First-principles data

We ran DFT-HSE06 on the point defect I<sub>Cl</sub> in RbNbCl<sub>6</sub> (space group No. 166) (1 of 24 replaced) and found that its calculated largest energy gap near the Fermi level is 2.572 eV and its calculated ε(lowest unoccupied) − ε(highest occupied) is 2.572 eV.

We ran WC on the (1 0 0) surface plane of Au<sub>3</sub>AgIn<sub>5</sub> (space group No. 119) (d<sub>slab</sub> = 9.2 Å) and found that its near-Fermi-level density of states (DOS, window half-width ≈ 0.2 eV) is 0.412 states/eV per atom.

We ran SOGGA on the neutral point defect La<sub>i</sub> in LaZnSi (space group No. 119) (30-atom supercell, referenced to the pure elements) (remark: doubtful: it includes the strain energy of another functional's geometry) and found that its E<sub>f</sub> is 2.18 eV.

When the neutral point defect Va<sub>N</sub> (site 2 of 3) in Ti<sub>7</sub>CN<sub>6</sub> (space group No. 12) (42-atom supercell, referenced to the pure elements) is calculated with MACE-MPA-0 (machine-learned potential), the E<sub>f</sub> is 2.68 eV.

When ordered Ba<sub>0.25</sub>Ca<sub>0.75</sub>Al<sub>2</sub> (space group No. 156) is calculated with DFT-PBEsol, the near-Fermi-level density of states (DOS, window half-width ≈ 0.4 eV) is 0.503 states/eV per atom.

When BaCaGe (space group Pnma) is calculated with WC, the average volume per atom is 32.4 Å³/atom.

When the (11-20) surface plane of BaPtGa<sub>2</sub> (space group No. 166) (d<sub>slab</sub> = 8.6 Å) is calculated with r2SCAN+SOC, the E<sub>surf</sub> is 0.86 J/m2.

When LaVN<sub>2</sub> (space group No. 152) is calculated with PET-OMat-S (machine-learned potential), the lowest zone-center optical phonon frequency (negative if imaginary) is 103.6 cm^-1.

We ran r2SCAN+SOC on the neutral point defect Va<sub>Mg</sub> in MgLaPt (space group No. 157) (cell size N<sub>atoms</sub> = 27) and found that its near-Fermi-level density of states (DOS, window half-width ≈ 0.4 eV) is 0.687 states/eV per atom.

When SrPb3Te4 (space group Cmmm) is calculated with DFT-HSE06, the calculated largest energy gap near the Fermi level is 1.444 eV and the calculated ε(lowest unoccupied) − ε(highest occupied) is 1.444 eV.

When RhCo3 (space group R-3m) is calculated with MACE-MPA-0 (machine-learned potential), the E<sub>form</sub> is 0.08 eV per atom.

We ran optB86b-vdW on Zn substituting for Si in ZrNi2Si2 (space group I4/mmm) (1 in 10) (remark: doubtful: it includes the strain energy of another functional's geometry) and found that its ΔE<sub>sub</sub> is 1.60 eV.

We ran DFT-PBEsol on the (1 1 0) surface plane of Hf<sub>5</sub>TaFe<sub>4</sub> (space group No. 123) (d<sub>slab</sub> = 8.8 Å) and found that its average nearest-neighbor distance is 2.603 angstrom, its slab thickness d between the centres of the outermost atoms is 6.706 angstrom and its minimum interatomic distance is 2.506 angstrom.

When Al<sub>5</sub>In<sub>3</sub>Sb<sub>4</sub>As<sub>4</sub> (space group No. 8) is calculated with HISS+SOC, the calculated band gap is 0.79 eV.

We ran r2SCAN0 on the neutral point defect Se<sub>S</sub> in ordered CdS<sub>0.5</sub>Se<sub>0.5</sub> (space group No. 59) (cell size N<sub>atoms</sub> = 32) (remark: doubtful) and found that its calculated largest energy gap near the Fermi level is 1.552 eV and its calculated ε(lowest unoccupied) − ε(highest occupied) is 1.552 eV.

We ran DFT-PBEsol on In2GaAlS6 (space group C2/c) and found that its hole conductivity effective mass (directional harmonic mean) is 1.917 m_0, its polycrystalline shear modulus in the Voigt-Reuss-Hill approximation is 17.02 GPa, its aggregate Young's modulus Y (VRH) is 43.41 GPa, its polycrystalline Poisson's ratio ν (Hill average) is 0.276 and its longitudinal wave speed c<sub>L</sub> in a polycrystal is 3.787 km/s.

When the (0001) surface plane of Ti<sub>3</sub>AsSe<sub>3</sub> (space group No. 176) (d<sub>slab</sub> = 8.8 Å) is calculated with DFT-PBEsol, the vacuum work function is 4.49 eV.

When the point defect Sc<sub>V</sub> in MgVO<sub>3</sub> (space group No. 63) (1 of 8 replaced) is calculated with AM05, the M<sub>tot</sub> per cell is 6 Bohr magnetons and the highest spin magnetic moment among all atomic sites is 0.942 Bohr magnetons.

We ran EV93 on a nanosheet of RhGaSe<sub>3</sub> and found that its VBM depth below vacuum is 5.18 eV.

When the neutral point defect Va<sub>Se</sub> (next to 1 Mn and 2 Pt) in a sheet of MnPt<sub>2</sub>Se<sub>6</sub> (cell size N<sub>atoms</sub> = 27) is calculated with DFT-HSE06 (remark: doubtful), the calculated ε(lowest unoccupied) − ε(highest occupied) is 0.411 eV and the M<sub>tot</sub> per cell is 9 Bohr magnetons.

We ran r2SCAN+rVV10 on the point defect Al<sub>Pt</sub> (4-fold site) in Ba<sub>2</sub>Pt<sub>3</sub>CuGe<sub>4</sub> (space group No. 21) (1 of 9 replaced) and found that its near-Fermi-level density of states (DOS, window half-width ≈ 0.4 eV) is 0.451 states/eV per atom.

We ran DFT (LDA) on a sheet of Cu2SnCl6 (space group R3) (4 layers) and found that its CBM effective mass is 0.35 m_0.

When the neutral point defect Va<sub>Si</sub> (site 4 of 6) in SnSi<sub>6</sub>Ge<sub>7</sub> (space group No. 8) (cell size N<sub>atoms</sub> = 42) is calculated with GFN1-xTB (tight binding), the calculated largest energy gap near the Fermi level is 0.332 eV and the calculated ε(lowest unoccupied) − ε(highest occupied) is 0.000 eV.

We ran vdW-DF2 on IrSn<sub>4</sub> (space group No. 125) and found that its average volume per atom is 27.6 Å³/atom. Experimentally, IrSn4 (I41/acd) has a volume of 22.66 Å³/atom (diffraction).

We ran SevenNet-0 (machine-learned potential) on In3Ga3PAs5 (space group P1) and found that its polycrystalline shear modulus in the Voigt-Reuss-Hill approximation is 22.26 GPa, its aggregate Young's modulus Y (VRH) is 58.36 GPa, its maximum zone-centre vibrational frequency of the computational cell is 305.7 cm^-1, its excess enthalpy over a mechanical mixture of Cm Ga<sub>6</sub>PAs<sub>5</sub> and Cm In<sub>6</sub>PAs<sub>5</sub> is 14.01 meV per atom, its polycrystalline Poisson's ratio ν (Hill average) is 0.311 and its Vickers hardness predicted by an empirical model is 3.361 GPa.

When damiaoite (PtIn<sub>2</sub>) is calculated with DFT (LDA) (remark: doubtful: it includes the strain energy of another functional's geometry), the E<sub>form</sub> is -0.45 eV per atom.

When the neutral point defect Ni<sub>I</sub> in LiNi<sub>2</sub>IO<sub>6</sub> (space group No. 146) (cell size N<sub>atoms</sub> = 40) is calculated with DFT-r2SCAN, the average outward movement of the atoms coordinating the defect site is -0.015 angstrom and the maximum atomic displacement in the host lattice is 0.175 angstrom.

When the neutral point defect Ta<sub>W</sub> (next to 8 W) in TaW<sub>8</sub> (space group No. 139) (tantalum-rich, 27 atoms/cell) is calculated with DFT-r2SCAN, the E<sub>f</sub> is -0.42 eV.

When a nanosheet of TaSnPt<sub>2</sub>Se<sub>8</sub> (space group No. 6) (2-layer-thick film) is calculated with optPBE-vdW, the vacuum work function is 5.35 eV.

We ran DFT-r2SCAN on Se substituting for S (site 3 of 3) in Pt2S3 (space group C2/m) (1 in 18) and found that its near-Fermi-level density of states (DOS, window half-width ≈ 0.4 eV) is 0.224 states/eV per atom.

We ran DFT (LDA) on the (1 1 0) surface plane of FeZn<sub>2</sub> (space group No. 139) (d<sub>slab</sub> = 9.1 Å) (remark: doubtful) and found that its spin polarisation in the vicinity of the Fermi level is -26.18 %.

When Ni substituting for Cu in Cu3VSe4 (space group P-43m) (1 in 12) is calculated with DFT-PBEsol (remark: doubtful: the moment doesn't fit the electron count, so bands are partly filled on this k-mesh), the M<sub>tot</sub> per cell is 0.627 Bohr magnetons and the highest spin magnetic moment among all atomic sites is 0.326 Bohr magnetons.